First-principles data

DFT-PBE run on N2 Nb1 Ti1 (Imma) finished: formation energy = -1.34 eV atom⁻¹
DFT-PBEsol run on ZrTe2, sheet, +1.5% biaxial strain in its plane (remark: without LO-TO splitting) finished: highest phonon wavenumber at q = 0 (without LO–TO splitting) = 213 1/cm
revPBE+D3 run on simple cubic antimony finished: bulk modulus = 61 GPa; vs experimental value: Sb (R-3m): bulk modulus = 39.8 GPa
DFT-PBEsol run on PbZnSeTe (Fmmm), at 2 GPa finished: density of states N(E) averaged over approximately EF ± 0.2 eV = 0.432 states/eV per atom
PET-OMat-S (machine-learned potential) run on Bi1 Li2 S6 Sb1 (R-3) finished: formation energy = -0.27 eV atom⁻¹
DFT (r2SCAN) run on In2 S1 Se1 (Pmn21) finished: electron effective mass m* = 0.36 mₑ
MACE-MPA-0 (machine-learned potential) run on Ti4GeSi3 (R3) finished: volume = 15.3 A^3/atom
DFT (r2SCAN) run on Au3 In4 Sn2 (P-3m1), P-3m1 ordering, 67% unlike pairs finished: calculated E_gap = 0.00 eV
DFT-PBE run on AlSb (F-43m) finished: formation energy = -0.18 eV atom⁻¹; vs experimental value: formation enthalpy = -50.4 kJ/mol (298 K)
CHGNet 0.3.0+D3(BJ) (machine-learned potential) run on λ-manganese dioxide, (001) in-plane biaxial strain of -1.5% finished: strain energy = 1.703 meV atom⁻¹, average in-plane stress (tensile positive) = -1.583 GPa
DFT (LDA) run on trigonal tellurium (P3121) (remark: doubtful) finished: GH = 25.70 GPa, Hill Young's modulus EH = 63.86 GPa, elastic stiffness coefficient c11 = 61.08 GPa, elastic stiffness coefficient c12 = 15.51 GPa, elastic stiffness coefficient c13 = 37.82 GPa, elastic stiffness coefficient c33 = 95.11 GPa; vs experimental value: shear modulus = 16.7 GPa (polycrystal, 298 K), Young's modulus = 41.2 GPa (291 K), C11 = 33 GPa, C12 = 9 GPa (single crystal, 293 K, ultrasonic), C13 = 26 GPa, C33 = 70 GPa (trigonal, single crystal)
DFT-PBE run on Mo1 O6 W1 (Pmma), (100) in-plane biaxial strain of -2% finished: volume = 13.9 A^3/atom